Simulation summary

Calculations on a sheet of TiPtSe3Te with PBE yield an electron work function of 4.42 eV. With r²SCAN, we obtain for the (0001) surface of Pt2Bi3Sb (R-3) (11.9 Å film) an electron work function of 4.20 eV. Calculations on Cu substituting for Sn in a sheet of SnSb2Te4 (1 in 4) with PBE yield an electron work function of 4.86 eV. With LDA, we obtain for a thin (11-20)-oriented layer of tantalum nitride (about 7 Å thick) an electron work function of 4.67 eV. Calculations on the (100) surface plane of monoclinic Ti<sub>2</sub>SiGe<sub>3</sub> (C2) (8.7 Å film) with PBE yield an electron work function of 4.21 eV. Calculations on the (001) surface of Ni3Te2 (P21/m) (15.2 Å film) with r²SCAN yield an electron work function of 4.70 eV. With r²SCAN, we obtain for the (0001) surface plane of C40 niobium disilicide (6.6 Å film) an electron work function of 4.08 eV. When NbSi2 (P6222) is measured, the work function is 4.19 eV (298 K). Calculations on the (110) surface of Mo (Im-3m) (8.9 Å film) with optB86b-vdW yield an electron work function of 4.81 eV. In experiments on the (110) surface of Mo (Im-3m), the work function is 4.95 eV ((110) face). Calculations on the (100) surface plane of monoclinic niobium diphosphide (C2/m) (11.6 Å film) with PBE yield an electron work function of 3.65 eV. Calculations on the (110) surface plane of tetragonal MoGeSi (I4mm) (11.6 Å film) with PBEsol yield an electron work function of 4.17 eV. With optB88-vdW, we obtain for a two-dimensional (2D) nanosheet of orthorhombic VMoS<sub>4</sub> (Pmma) (1 layer) an electron work function of 6.17 eV. With LDA, we obtain for the (100) surface plane of monoclinic CoFe<sub>4</sub> (C2/m) (10.4 Å film) (remark: doubtful) an electron work function of 4.60 eV. Calculations on the (001) surface of BaPtSi (P213) (9.9 Å film) with PBE yield an electron work function of 2.99 eV. With LDA, we obtain for a two-dimensional (2D) nanosheet of trigonal PbTaPCl (P3m1) (3 layers) (remark: doubtful) an electron work function of 4.15 eV. With PBE, we obtain for a two-dimensional (2D) nanosheet of CdI2-type platinum diselenide (4 layers) (remark: doubtful) an electron work function of 4.66 eV. With HSE06, we obtain for the (10-10) surface plane of hexagonal SnKAs (P6<sub>3</sub>mc) (10.7 Å film) an electron work function of 3.05 eV. Calculations on the (010) surface plane of orthorhombic tungsten diphosphide (Cmc2<sub>1</sub>) (5.6 Å film) with rev-vdW-DF2 yield an electron work function of 5.18 eV. Calculations on the (11-20) surface of gamma-MoC (P-6m2) (5.8 Å film) with PBEsol yield an electron work function of 4.32 eV. Experimentally, MoC (phase not stated) has a work function of 3.8 eV. Calculations on a two-dimensional (2D) nanosheet of trigonal titanium disulfide (P-3m1) (4 layers) with r2SCAN+rVV10 yield an electron work function of 5.96 eV. Calculations on the (11-20) surface plane of trigonal Al<sub>2</sub>EuSi<sub>2</sub> (P-3m1) (8.4 Å film) with PBE (remark: doubtful) yield an electron work function of 3.56 eV. With PBE, we obtain for a thin (100)-oriented layer of SnAg<sub>3</sub> (about 7 Å thick, with Ni for the outermost Ag) an electron work function of 4.26 eV. Calculations on a sheet of ZrTe2 (P-3m1) (1 layer) with PBE+D3(BJ) yield an electron work function of 4.85 eV. With PBEsol, we obtain for the (111) surface plane of cubic Cs<sub>2</sub>GeI<sub>6</sub> (Fm-3m) (6.5 Å film) an electron work function of 5.55 eV. Calculations on the (110) surface plane of bcc tantalum (11.7 Å film) with LDA yield an electron work function of 4.95 eV. In the lab, the (110) surface of Ta (Im-3m) shows a work function of 4.8 eV (single crystal, (110) face, linear temperature fit extrapolated to 0 K, thermionic emission). Calculations on a thin (311)-oriented layer of aluminum (about 11 Å thick, with Ti for the outermost Al) with RPBE yield an electron work function of 2.91 eV. Calculations on the (110) surface of TaNbC2 (P4/mmm) (6.7 Å film) with PBE yield an electron work function of 3.46 eV. Calculations on a two-dimensional (2D) nanosheet of rhombohedral NbSSe (R3m) (3 layers) with PBE (remark: doubtful) yield an electron work function of 5.87 eV. Calculations on the (010) surface of V2NbTa2C5 (Immm) (4.4 Å film) with rev-vdW-DF2 yield an electron work function of 3.90 eV. With PW91, we obtain for a (001) film of Nb (about 10 Å thick) an electron work function of 3.16 eV. Calculations on the (010) surface plane of orthorhombic WTiAsP (Imm2) (8.3 Å film) with PBEsol yield an electron work function of 4.57 eV. Calculations on a thin (10-10)-oriented layer of Sn<sub>2</sub>CuAu (about 7 Å thick, with In for the outermost Sn) with PBEsol yield an electron work function of 3.98 eV. Calculations on the (11-20) surface plane of hexagonal cobalt(II) selenide (P6<sub>3</sub>/mmc) (3.5 Å film) with PBE yield an electron work function of 4.45 eV.